Computed values

formula  space group  case  theory  remark  result  expt.
HgNaS4Sb  No. 82  -  HSE12s  -  theoretical lowest direct band-gap energy E_dir 2.862 eV  -
Hf3Rh2Cu  P4/mmm  -  MS-PBEl  -  formation energy per atom -0.7 eV atom⁻¹  -
GeO4Zr  No. 88  +1.5% biaxial strain in the (001) plane  LAK  -  theoretical bandgap 4.6 eV  -
AuNb2V  No. 40  -  SevenNet-0 (machine-learned potential)  -  Hill-averaged shear modulus G_H 34.49 GPa; Young's modulus (Voigt–Reuss–Hill average) 97.27 GPa; Poisson's ratio (Hill) 0.410; polycrystalline longitudinal sound velocity 4.651 km/s; polycrystalline shear wave velocity 1.815 km/s; elastic-constant Debye temperature T_D 237.3 K  -
AgS2Y  No. 19  -  PET-OMat-S (machine-learned potential)  -  frequency of the lowest Γ-point optical mode (negative values denote imaginary frequencies) 31.38 cm⁻¹  -
AuInPd2  No. 25  -  r2SCAN  -  volume 17 Å^3/atom  -
rhombohedral BN  -  +1% biaxial strain in the (0001) plane  LDA  without LO-TO splitting  ω_max(Γ) 1361 cm⁻¹  unstrained BN (rhombohedral, ABC stacking, R3m): highest zone-centre phonon = 1366 cm⁻¹ (powder, Raman spectroscopy)
AsClI2Mg2Zn  No. 6  -  PBEsol  -  electron band mass 0.22 m_0  -
Cs2NaGaI4  P2/m  -  PBEsol  -  volume 43 Å^3/atom  -
MoSe6TaTi  No. 156  -  rVV10  -  C33 50.89 GPa; C44 15.58 GPa; Poisson's ratio (Hill) 0.244  -
C4Mn  No. 58  on the lattice of MnB4  PBEsol  -  electronic density of states near the Fermi level (within about 0.2 eV) 0.435 states/eV per atom; spin polarization ratio near the Fermi energy 20.85 %; highest spin moment of any atom 0.770 μB  -
Mg2SiO4  Fd-3m  +3% uniaxial strain along [111], other dimensions held  rigid-ion Morse (force field)  -  strain energy E_s 8.433 meV per atom; uniaxial stress (tension positive) 9.074 GPa  -
PbS4Sr2Zn  No. 10  -  LDA  -  theoretical bandgap 1.1 eV  -
Cu5Rh  No. 65  -  HSE06  -  theoretical bandgap 0.0 eV  -
YIn2Sc3O6  C2/m  -  PBEsol  -  electronic density of states near the Fermi level (within about 0.4 eV) 0.338 states/eV per atom; Hill-averaged shear modulus G_H 45.26 GPa; Young's modulus (Voigt–Reuss–Hill average) 120.5 GPa; maximum zone-centre vibrational frequency of the computational cell 607.4 cm⁻¹; energy of mixing ΔE_mix (reference states: YScO2 and InScO2, both in space group R-3m) 24.34 meV per atom; Poisson's ratio (Hill) 0.331  -
Pt3Au2Cu  P-3m1  -1% uniaxial strain along [1-100]  r2SCAN  -  length of lattice vector a 2.769 Å; length of lattice vector c 13.82 Å; crystallographic density D_x 18.75 g/cm³; nearest-neighbor distance averaged over all atoms 2.692 Å; d_min(Cu–first shell) 2.615 Å; distance from copper to the furthest atom in its first coordination sphere 2.798 Å  -